Simulation summary

SbSF (space group Pnma) was studied in r²SCAN+rVV10, where its volume equals 19 Å³/atom.

Within DFT (r2SCAN), ScRhAuZn (space group I-4m2) is found to have a volume of 16 Å³/atom.

Within r²SCAN+rVV10, Y2MoTe3O12 (space group Pnma) is found to have a volume of 14 Å³/atom. Experimentally, Y2MoTe3O12 (Pnma) has a volume of 13.95 Å³/atom (298 K, diffraction).

Within DFT (r2SCAN), Cu2Te2O5Cl2 (space group P-4) is found to have a volume of 17 Å³/atom. When it is measured, the volume is 16.68 Å³/atom (diffraction).

Within r²SCAN+rVV10, PbUSn₂S₆ (space group R3) is found to have a volume of 26 Å³/atom.

Within DFT (r2SCAN), Ba₃YMg₄ (space group P4/mmm) is found to have a volume of 38 Å³/atom.

Within DFT (r2SCAN), YAg2F6 (space group Immm) is found to have a volume of 14 Å³/atom.

CeHIBr (space group P-3m1) was studied in r²SCAN+rVV10, where its volume equals 27 Å³/atom.

Within DFT (r2SCAN), TiS (space group I41md) is found to have a volume of 15 Å³/atom. When TiS (R-3m) is measured, the volume is 14.86 Å³/atom (diffraction).

Within r²SCAN+rVV10, C₁₃H₁₅CuN₃O₆S (space group P-1) is found to have a volume of 9 Å³/atom.

Ba₂LaNbO₆ (space group Pn-3) was studied in DFT (r2SCAN), where its volume equals 16 Å³/atom. Measurements on Ba2LaNbO6 (C2/m) find a volume of 16.10 Å³/atom (diffraction).

Ag₂Te₂Se (space group P-1) was studied in r²SCAN+rVV10, where its volume equals 26 Å³/atom.

Cs₃Rb₂NaAs₂ (space group P3m1) was studied in r²SCAN+rVV10, where its volume equals 43 Å³/atom.

Mg₂Ni₃Cu (space group R-3m) was studied in DFT (r2SCAN), where its volume equals 13 Å³/atom.

Within DFT (r2SCAN), KNaTeO₃ (space group P-3) is found to have a volume of 18 Å³/atom.

KNaB2Cl8 (space group R-3) was studied in r²SCAN+rVV10, where its volume equals 23 Å³/atom.